Computed values

When Ba4PtAu (C2/m) is calculated with SOGGA, the DOS within ~0.2 eV of EF is 0.684 states/eV per atom.
When CoNi2 (P-3m1, #164) is calculated with PBEsol+SOC, the DOS within ~0.2 eV of EF is 1.191 states/eV per atom, the maximum atom-resolved spin moment is 1.664 Bohr magnetons and the largest magnitude of the atomic orbital moment μL is 0.071 Bohr magnetons.
We ran rSCAN on Sc2N (P63mc) and found that its DOS within ~0.2 eV of EF is 0.703 states/eV per atom.
When Sn2GeSiP4 (I-4) is calculated with PBEsol, the DOS within ~0.2 eV of EF is 0.159 states/eV per atom.
We ran r²SCAN on Hg2Zn2STe3 (Pmmm) and found that its DOS within ~0.2 eV of EF is 0.329 states/eV per atom.
We ran HSE06 on K2MgCoH6 (P-3m1, #164) and found that its DOS within ~0.2 eV of EF is 0.241 states/eV per atom.
We ran r2SCAN+SOC on HfCoGa2 (Cmcm) (+2% biaxial strain in the (100) plane) and found that its DOS within ~0.2 eV of EF is 0.395 states/eV per atom.
We ran MS2 on germanium(II) selenide (P63/mmc, #194) (under 2 GPa) and found that its DOS within ~0.2 eV of EF is 0.151 states/eV per atom and its average Fermi velocity is 6.571 10⁵ m/s.
When CdSnS2 (Amm2) is calculated with HSE06, the DOS within ~0.2 eV of EF is 0.081 states/eV per atom.
We ran r²SCAN on antiperovskite Co3CuN and found that its DOS within ~0.2 eV of EF is 0.382 states/eV per atom, its spin polarization ratio near the Fermi energy is -57.88 %, its arithmetic mean of the Voigt and Reuss shear moduli is 99.50 GPa, its E_Hill is 258.2 GPa, its C11 is 409.8 GPa and its C12 is 113.9 GPa.
We ran r²SCAN on LaZrPd6 (P4/mmm) (+1.5% uniaxial strain along [100], other dimensions held) and found that its DOS within ~0.2 eV of EF is 0.184 states/eV per atom, its ΔE vs. the undeformed cell is 2.665 meV atom⁻¹ and its tension-positive uniaxial stress is 3.264 GPa.
When Al4N2AsSb (P3m1) (at 20 GPa) is calculated with r²SCAN, the DOS within ~0.2 eV of EF is 0.228 states/eV per atom.
When B2 TiAu (Pm-3m) (at 2.5 GPa) is calculated with PBEsol, the DOS within ~0.2 eV of EF is 1.446 states/eV per atom, the average Fermi velocity is 2.782 10⁵ m/s, the spin polarization ratio near the Fermi energy is 23.33 % and the maximum atom-resolved spin moment is 0.457 Bohr magnetons. Measurements on TiAu (Pmma) find an ordered moment of 0.15 μB (for Ti, at 2 K, by neutron diffraction, on a polycrystal).
When NiAg3Cu4 (Pmm2, #25) is calculated with LDA, the DOS within ~0.2 eV of EF is 0.308 states/eV per atom.
When VIr4Fe3 (I4/mmm, #139) is calculated with LDA (remark: not the ground state), the DOS within ~0.2 eV of EF is 1.146 states/eV per atom, the spin polarization ratio near the Fermi energy is -21.50 % and the maximum atom-resolved spin moment is 2.571 Bohr magnetons.
When YCo2In (P63/mmc, #194) is calculated with PBEsol, the DOS within ~0.2 eV of EF is 1.161 states/eV per atom, the spin polarization ratio near the Fermi energy is -45.97 % and the maximum atom-resolved spin moment is 1.000 Bohr magnetons.